DFT results

DFT (r2SCAN) run on Ni12Sn3Bi [P4/mmm] finished: N(E) within ~0.4 eV of EF = 0.622 states/eV per atom
DFT-PBEsol run on AgCuGa [P-6m2] finished: N(E) within ~0.4 eV of EF = 0.286 states/eV per atom
hybrid DFT (HSE06) run on SnGe4 [I41/a], In substituting for Sn, 1 in 6 finished: substitutional energy = 0.5 eV
hybrid DFT (HSE06) run on La3GeSe2 [Immm], neutral La self-interstitial, 30 atoms per supercell finished: N(E) within ~0.4 eV of EF = 0.371 states/eV per atom
optB88-vdW run on GeSSe [Pmm2] (remark: doubtful: it relaxed to a cell whose proportions differ from the given one's by over 8%) finished: N(E) within ~0.2 eV of EF = 0.150 states/eV per atom, modulus of rigidity (Hill average) = 10.49 GPa, Young's modulus (Voigt–Reuss–Hill average) = 27.82 GPa, ν (Hill average) = 0.326
hybrid DFT (HSE06) run on Sr4MoVO8 [Cmmm], neutral O vacancy (next to 1 Mo), 28 atoms per supercell finished: N(E) within ~0.4 eV of EF = 0.065 states/eV per atom, degree of spin polarisation around EF = 98.94 %, net spin magnetic moment per cell = 6 μB, largest on-site spin moment = 1.385 μB
optPBE-vdW run on rock-salt ZnO [Fm-3m], V substituting for Zn, 6.25% V (remark: doubtful: the moment doesn't fit the electron count, so bands are partly filled on this k-mesh) finished: net spin magnetic moment per cell = 2.594 μB, largest on-site spin moment = 2.310 μB
DFT (r2SCAN) run on Cr3NAs [I4/mcm] (remark: doubtful) finished: atomic volume = 11 Å3/atom; vs experiment: volume 11.59 Å³/atom (diffraction)
GAM run on CdHg4STe4 (100) surface [Imm2], t_film = 9.0 Å finished: theoretical minimum direct band gap = 0.900 eV
HSEsol run on titanium(II) chloride [C2/m] finished: theoretical E_gap = 0.8 eV
DFT (r2SCAN) run on Cu2TeSe3 [Cc], (010) surface, 11.4 Å film finished: specific surface energy = 0.2 J m-2
WC run on Pb5Se2Te3 (100) surface [Immm], t_film = 4.4 Å (remark: doubtful: the cells may differ in a second way, such as a distortion that only some of them made, so their differences needn't come from the stated change) finished: ionization potential = 4.6 eV
HSE12s run on CaScTaIr2 (100) surface [I-4m2], t_film = 4.3 Å finished: N(E) within ~0.2 eV of EF = 0.766 states/eV per atom
v2-sregTM run on HfNi2As2 [P-3m1], Pt substituting for Ni, 1 in 12 finished: N(E) within ~0.4 eV of EF = 0.588 states/eV per atom
DFT (LDA) run on Ti3MoCo2Ge3 [Amm2] finished: N(E) within ~0.4 eV of EF = 0.639 states/eV per atom
DFT-PBEsol run on alpha-trizinc divanadate, As at the O position (4-fold site), site fraction 1/16 (remark: doubtful: the moment doesn't fit the electron count, so bands are partly filled on this k-mesh) finished: net spin magnetic moment per cell = 0.500 μB, largest on-site spin moment = 0.143 μB
DFT-PBEsol run on Ca3Pd4Bi2 [C2/m] (remark: without LO-TO splitting) finished: highest Γ-point phonon frequency = 209 cm-1
DFT-PBEsol run on CuAg3Ge2S6 [P1] finished: atomic volume = 21 Å3/atom
hybrid DFT (HSE06) run on trirutile-type MgBi2O6, Pb at the Bi position, site fraction 1/8 (remark: doubtful: it includes the strain energy of another functional's geometry) finished: substitutional energy = 2.5 eV
DFT (LDA) run on MgZnGa (001) surface [C2/m], t_film = 14.8 Å finished: N(E) within ~0.2 eV of EF = 0.302 states/eV per atom
DFT-PBEsol run on NaNdSe2 (11-20) surface [R-3m], t_film = 8.4 Å finished: electron affinity (EA) = 4.0 eV
DFT-PBEsol run on MgNbCo2 [P4/mmm] finished: bulk modulus B0 = 125 GPa
DFT-PBEsol run on Sc3Pd2In3 [P-62m] finished: N(E) within ~0.4 eV of EF = 0.586 states/eV per atom
DFT (r2SCAN) run on PdZn3 [Pm-3m] finished: atomic volume = 14 Å3/atom